First-principles data

Task: estimate the MEAM (force field) result for L10 FeNi [P4/mmm, tetragonal] ((001) biaxial strain, ε = +1.2%).
Answer: cell volume per atom 11.7 Å^3/atom
When unstrained FeNi (P4/mmm) is measured, the volume is 11.49 Å³/atom (diffraction).

Q: What does SevenNet-l3i5 (machine-learned potential) give for SnSi4C2Ge3 [Cm] (-1% uniaxial strain along [001])?
A: The cell volume per atom is 17.6 Å^3/atom.

Task: estimate the DFT-r2SCAN result for GaInY2O6 [R3, rhombohedral] (at 4 GPa).
Answer: cell volume per atom 12.5 Å^3/atom

Task: estimate the PET-OMat-S (machine-learned potential) result for PtCo [Pm-3m, cubic] (at 4 GPa).
Answer: cell volume per atom 13.3 Å^3/atom
In experiments on PtCo (P4/mmm) at ambient pressure, the volume is 13.34 Å³/atom (diffraction).

Task: estimate the DFT-PBEsol result for Mn2CsP2 [I4/mmm, tetragonal] (antiferromagnetic order between adjacent (100) planes).
Answer: cell volume per atom 20.9 Å^3/atom
In experiments on Mn2CsP2 (I4/mmm), the volume is 23.87 Å³/atom (diffraction).

Task: estimate the DFT (LDA) result for CoAg4 [P-1].
Answer: cell volume per atom 15.0 Å^3/atom

Task: estimate the PET-OMat-S (machine-learned potential) result for Cd2GeSiO6 [R3, rhombohedral].
Answer: cell volume per atom 11.3 Å^3/atom

Task: estimate the DFT-r2SCAN result for wurtzite zinc sulfide ((0001) biaxial strain, ε = +2%).
Answer: cell volume per atom 20.1 Å^3/atom
As measured, unstrained ZnS (P63mc) has a volume of 19.81 Å³/atom (diffraction).

Q: What does PET-MAD-S 1.6 (machine-learned potential) give for BiLa2MgO6 [R-3, rhombohedral]?
A: The cell volume per atom is 14.1 Å^3/atom.

Task: estimate the MACE-MPA-0+D3(BJ) (machine-learned potential) result for α-beryllium iodide [Ibam, orthorhombic].
Answer: cell volume per atom 32.1 Å^3/atom
In the lab, it shows a volume of 34.29 Å³/atom (diffraction).

Q: What does DFT-r2SCAN give for antifluorite sodium selenide?
A: The cell volume per atom is 25.9 Å^3/atom.
In experiments on it, the volume is 26.31 Å³/atom (diffraction).

Q: What does SevenNet-0 (machine-learned potential) give for MnCdSSe [Cm, monoclinic] ((001) biaxial strain, ε = -1%)?
A: The cell volume per atom is 25.8 Å^3/atom.

Task: estimate the DFT-r2SCAN result for GeBi2S2Te2 [I-4m2, tetragonal] (at 8 GPa).
Answer: cell volume per atom 26.4 Å^3/atom

Q: What does PET-MAD-S 1.6+D3(BJ) (machine-learned potential) give for ZnCa4O5 [I4/mmm, tetragonal] (-3% strain applied along the [001] axis)?
A: The cell volume per atom is 12.6 Å^3/atom.

Q: What does DFT-PBE give for Cs2PtC2 [P-3m1]?
A: The cell volume per atom is 30.1 Å^3/atom.
In the lab, it shows a volume of 28.71 Å³/atom (diffraction).

Task: estimate the DFT (LDA) result for cobalt(II,III) oxide (Co3O4) [Fd-3m, cubic].
Answer: cell volume per atom 8.8 Å^3/atom
As measured, it has a volume of 9.37 Å³/atom (diffraction).